Calculated properties

## MnCoLaSr2O7 (Cm)
r²SCAN results
Curie–Weiss temperature: 141 K

## AlAgTeSe (Cc)
r2SCAN+rVV10 and r2SCAN results
h⁺ polaron eff. mass: 0.49 m_0

## Mg5SrSb4 (P-3m1), free holes
HSE06 + SOC results
maximum S²σ/τ at 300 K: 3.2 ×10¹⁰ W/(m K² s)
maximum S²σ/τ at 600 K: 9.9 ×10¹⁰ W/(m K² s)
maximum S²σ/τ at 900 K: 17 ×10¹⁰ W/(m K² s)

## ZrTl2S3 (P21/m)
HSE06 + SOC results
intrinsic conductivity per unit relaxation time (σ/τ) along the best-conducting principal axis at T = 600 K: 3.3e-05 ×10¹⁸ per Ω m s
relaxation-time-normalized conductivity at 600 K (undoped, second-highest principal value): 2e-05 ×10¹⁸ per Ω m s
undoped conductivity-to-relaxation-time ratio in the third most conductive principal direction at 600 K: 8.8e-06 ×10¹⁸ per Ω m s

## PdMn2Zr3 (P4/mmm)
r2SCAN + SOC results
orbital moment per Mn atom (M ∥ c): -0.005 Bohr magnetons
orbital moment of Mn for a-axis magnetisation: 0.000 Bohr magnetons

## zinc-blende InAs (F-43m), Nb on In's site
HSE results
(+2/+1) double donor level above the valence band: 0.03 eV
(+2/+1) double donor level below the conduction band: 0.39 eV
(+1/0) donor level above the valence band: 0.35 eV
(+1/0) donor level below the conduction band: 0.07 eV

## FeBiY2O7 (Imma)
r2SCAN + SOC results
anisotropy constant K: 0.13 MJ/m³
magnetocrystalline anisotropy energy: 0.11 meV per magnetic atom

## MgCrRh4In2 (P4/mmm)
r2SCAN + SOC results
anisotropy constant K: 0.65 MJ/m³
magnetocrystalline anisotropy energy: 0.50 meV per magnetic atom

## AlCr4SiC2 (P-6m2)
r2SCAN + SOC results
anisotropy constant K: 0.27 MJ/m³
magnetocrystalline anisotropy energy: 0.037 meV per magnetic atom

## VZr6Te2 (P-62m)
r2SCAN + SOC results
anisotropy constant K: 0.21 MJ/m³
magnetocrystalline anisotropy energy: 0.26 meV per magnetic atom

## 6H-TiBaO3
GW (G0W0@r2SCAN) results
theoretical E_gap: 3.36 eV
experiment: TiBaO3 (P4mm): band gap = 3.55 eV (polycrystal, optical band gap)

## SiH (P-3m1), T = 300 K
r2SCAN+rVV10 results
percent of lattice heat conduction due to interband phonon tunneling: 1

## MnAg2TeO6 (R3), T = 300 K
r2SCAN+U results
κL ∥ a (within one 100 nm grain): 2.4 W m-1 K-1
lattice thermal conductivity along the b axis within a single 100 nm grain: 2.4 W m-1 K-1
lattice thermal conductivity κL of an individual 100 nm crystallite along the c axis: 0.83 W m-1 K-1

## RbHgSbSe3 (P21/c)
r2SCAN+rVV10 results
magnitude of CQ(Hg): 143 MHz
highest-frequency Hg NQR line: 74.4 MHz

## Y3NiN (Cmcm)
r²SCAN results
intraband plasma frequency: 2.03 eV
rms electron group velocity at EF: 2.33 ×10⁵ m/s
resistivity–mean free path product (ρλ): 30.0 ×10⁻¹⁶ Ω m²
min. plasma freq.: 0.69 eV
largest principal plasma frequency: 2.58 eV
resistivity–mean free path product along the best axis: 19.0 ×10⁻¹⁶ Ω m²

## Y2O2CN2 (P63/mmc), free holes
HSE06 + SOC results
absolute Seebeck coefficient S(T = 300 K) at doping level N = 1e+18 cm⁻³: 725 μV/K
absolute Seebeck coefficient S(T = 300 K) at doping level N = 1e+19 cm⁻³: 527 μV/K
absolute Seebeck coefficient S(T = 300 K) at doping level N = 1e+20 cm⁻³: 329 μV/K
absolute Seebeck coefficient S(T = 300 K) at doping level N = 1e+21 cm⁻³: 136 μV/K

## MnAsF2 (P21/m)
HSE results
theoretical minimum direct band gap: 1.36 eV

## AuNb6Ti (Amm2)
r²SCAN results
electric field gradient Vzz at Au: 25.8 ×10²¹ V/m²
Au-site field-gradient asymmetry parameter: 0.05

## Ir3Ni2Mg3B (P-62m), Ir-193 Mossbauer data
r²SCAN results
Ir Mössbauer ΔEQ: 1.32 mm/s
electric field gradient Vzz at Ir: 7.60 ×10²¹ V/m²
Ir-site field-gradient asymmetry parameter: 0.90

## ScAgS2 (P-3m1), Zr_{Sc} center
DD-RSH-CAM results
remark: further charges may be stable
(+1/0) donor level above the valence band: 1.98 eV
(+1/0) donor level below the conduction band: 0.23 eV
(0/-1) acceptor level above the valence band: 2.20 eV
(0/-1) acceptor level below the conduction band: 0.01 eV

## HgRb2GeO4 (I-4)
r²SCAN results
electric field gradient Vzz at Hg: 24.3 ×10²¹ V/m²
Hg-site field-gradient asymmetry parameter: 0.00
magnitude of CQ(Hg): 227 MHz
highest-frequency Hg NQR line: 114 MHz

## rhombohedral LaAlO3 (R-3c), Ca on La's site next to Ca on La's site
HSE results
remark: the host may rearrange around Ca_La–Ca_La(0)
pair binding energy (energy cost of separating the pair) for neutral defects: 0.57 eV

## Nb4MnRu5 (C2/m)
r2SCAN + SOC results
mL(Mn) with the spin axis along [0.78 0 1]: 0.022 Bohr magnetons
μ_orb of Mn (spins ∥ b): 0.022 Bohr magnetons

## Zn2P2S6 (C2/m)
r2SCAN+rVV10 results
rms vibrational amplitude of zinc along a single axis at T = 298 K: 0.137 angstrom
rms vibrational amplitude of phosphorus along a single axis at T = 298 K: 0.091 angstrom
rms vibrational amplitude of sulfur along a single axis at T = 298 K: 0.105 angstrom